Within r2SCAN, pyrite-type PbO$_{2}$ (-0.5% (001) biaxial strain) is found to have a V/N of 12.9 Å^3/atom. When unstrained PbO2 (P42/mnm) is measured, the volume is 13.88 Å³/atom (diffraction).
C$_{3}$I$_{3}$N$_{3}$ in R$\bar{3}$c, No. 167 (at a pressure of 3 GPa) was studied in LDA, where its V/N equals 17.3 Å^3/atom.
Within GAM, Pb3Sn2SSe4 in R3m (-1.5% biaxial strain in the (0001) plane) is found to have a V/N of 30.4 Å^3/atom.
SnGe$_{5}$ in Cm, No. 8 was studied in LDA, where its V/N equals 23.6 Å^3/atom.
Within SevenNet-l3i5 (machine-learned potential), Co$_{4}$VHf$_{3}$ in P4/mmm, No. 123 (-1% (001) biaxial strain) is found to have a V/N of 14.8 Å^3/atom.
BaSb in C2/m, No. 12 was studied in PET-MAD-S 1.6 (machine-learned potential), where its V/N equals 39.9 Å^3/atom.
Sr3Bi2 in R-3 was studied in HSEsol, where its V/N equals 39.0 Å^3/atom.
Within SevenNet-0 (machine-learned potential), CuNiCoW in Pmmm, No. 47 (remark: doubtful: it relaxed to a cell whose proportions differ from the given one's by over 8%) is found to have a V/N of 12.2 Å^3/atom.
Within SG4, B1 GaP is found to have a V/N of 16.3 Å^3/atom. Experiment gives GaP (F-43m) a volume of 20.24 Å³/atom (diffraction).
BiSeI in P2$_{1}$/m, No. 11 (+0.5% (100) biaxial strain) was studied in rev-vdW-DF2, where its V/N equals 35.8 Å^3/atom. In experiments on unstrained BiSeI (Pnma), the volume is 32.34 Å³/atom (293 K, diffraction).
Within r2SCAN, Pd$_{2}$NaCs$_{3}$H$_{4}$ in Amm2, No. 38 is found to have a V/N of 25.1 Å^3/atom.
Within SevenNet-l3i5 (machine-learned potential), K2NiF4-type NiLa$_{2}$O$_{4}$ (+3% uniaxial deformation along [001]) (remark: not the ground state) is found to have a V/N of 13.9 Å^3/atom. When unstrained NiLa2O4 (I4/mmm) is measured, the volume is 13.52 Å³/atom (diffraction).
Within rMS-RPBEl, TaIrCoZn in F-43m is found to have a V/N of 14.0 Å^3/atom.
Within rev-vdW-DF2, Pd$_{2}$PtTe$_{3}$Se$_{3}$ in R3, No. 146 is found to have a V/N of 22.3 Å^3/atom.
Within GAM, ZnCo$_{2}$Lu$_{3}$ in P4/mmm, No. 123 is found to have a V/N of 20.1 Å^3/atom.
Mo$_{5}$CrTa$_{6}$ in Immm, No. 71 (+1.5% (010) biaxial strain) was studied in HSE06, where its V/N equals 16.5 Å^3/atom.
Within GFN1-xTB (tight binding), Pb6SSeTe4 in Cm (-2% biaxial strain in the (100) plane) is found to have a V/N of 27.2 Å^3/atom.
Within GAM, Nb$_{2}$CaKO$_{6}$ in Cmmm, No. 65 is found to have a V/N of 13.0 Å^3/atom.
Within r2SCAN, Cu$_{2}$AlRh in Pmm2, No. 25 (-3% (001) biaxial strain) is found to have a V/N of 12.5 Å^3/atom.
Within N12, MnGe$_{4}$Te$_{5}$ in I4, No. 79 (remark: not the ground state) is found to have a V/N of 25.3 Å^3/atom.
Os$_{2}$YGe$_{2}$ in I4/mmm, No. 139 was studied in LDA, where its V/N equals 17.1 Å^3/atom.
CuIn2BiSe2 in I-4m2 was studied in MACE-MPA-0 (machine-learned potential), where its V/N equals 29.7 Å^3/atom.
TiV$_{2}$Si$_{2}$C$_{5}$ in P3m1, No. 156 was studied in PBEsol, where its V/N equals 11.2 Å^3/atom.
Within PBEsol, Bi2O2Te in I4/mmm is found to have a V/N of 19.9 Å^3/atom.
Within vdW-DF2, Cu$_{2}$SiSe$_{2}$S in Cmc2$_{1}$, No. 36 is found to have a V/N of 22.1 Å^3/atom.
HgS in R3m, No. 160 was studied in PBEsol, where its V/N equals 25.5 Å^3/atom. In experiments on HgS (F-43m), the volume is 25.05 Å³/atom (diffraction).
Within r2SCAN, Zn$_{4}$CdTe$_{5}$ in R$\bar{3}$m, No. 166 is found to have a V/N of 24.4 Å^3/atom.
Zn$_{2}$Cd$_{2}$S$_{3}$Se in P3m1, No. 156 was studied in LDA, where its V/N equals 21.8 Å^3/atom.
TaCr2C in Cmmm was studied in r2SCAN, where its V/N equals 11.8 Å^3/atom.
Ir$_{3}$CoGe$_{2}$ in P$\bar{6}$m2, No. 187 (at a pressure of 4 GPa) was studied in r2SCAN, where its V/N equals 13.5 Å^3/atom.
Within PET-MAD-S 1.6+D3(BJ) (machine-learned potential), Mg$_{4}$SSe$_{2}$Te in Pmm2, No. 25 (at a pressure of 2 GPa) is found to have a V/N of 25.5 Å^3/atom.
CuIn8 in I4/mmm (at 2 GPa) was studied in SCAN+rVV10, where its V/N equals 22.7 Å^3/atom.